Simulation summary

[PBEsol0] Pb4Se3Te (C2/m), (100)-plane biaxial strain: +1.5%: calculated band gap = 1.13 eV
[MACE-MPA-0 (machine-learned potential)] Pt4SiGe3 (I4mm): lowest ω_opt(Γ) (< 0 if imaginary) = 43.57 1/cm
[PBE] Al4As3Sb (Cm): harmonic mean of the directional hole effective masses = 0.259 m_0
[LDA] TiSi2O6 (C222): mean atomic volume = 15.2 A^3/atom
[PBE] TiV2Ni3 (P-3): mean atomic volume = 12.5 A^3/atom
[r²SCAN] YAu2Tl (Fm-3m), at a pressure of 1.5 GPa: mean atomic volume = 21.5 A^3/atom
[GW (G₀W₀@PBE)] WMoS4 (P-6m2), at a pressure of 4 GPa: calculated band gap = 1.00 eV; vs measured: WMoS4 (alloy, P63/mmc) at ambient pressure: band gap = 1.4 eV (photoluminescence at ambient conditions)
[PBEsol] LuCrO3 (Pnma), +1% biaxial strain in the (001) plane (remark: not the ground state): a-axis lattice constant = 5.549 Å, lattice parameter b = 7.500 Å, c-axis lattice parameter = 5.074 Å, theoretical density = 8.648 g/cm³, mean nearest-neighbour (NN) spacing = 2.016 Å, shortest Lu–neighbor distance in the first coordination shell = 2.169 Å; vs measured: LuCrO3 (orthorhombic perovskite (GdFeO3 type), Pnma): a = 5.502, b = 7.481, c = 5.179 Å (295 K, Pnma setting, neutron powder diffraction, on the paper's own axes)
[BLYP] Sc2PBr3 (P4/mmm): K0 = 51 GPa
[SCAN] FeCoB2 (I-4m2), -2.25% biaxial strain in the (001) plane: DOS within ~0.2 eV of EF = 0.330 states/eV per atom, spin polarization near the Fermi level = -27.28 %, largest on-site spin moment = 1.923 Bohr magnetons
[HSE06@PBE] Al2PAs (P3m1), at a pressure of 1.5 GPa: calculated direct band gap = 2.602 eV
[AM05] Mg10GeBi (C2), (001)-plane biaxial strain: +0.8% (remark: doubtful): total energy per atom referenced to zero strain = 0.614 meV atom⁻¹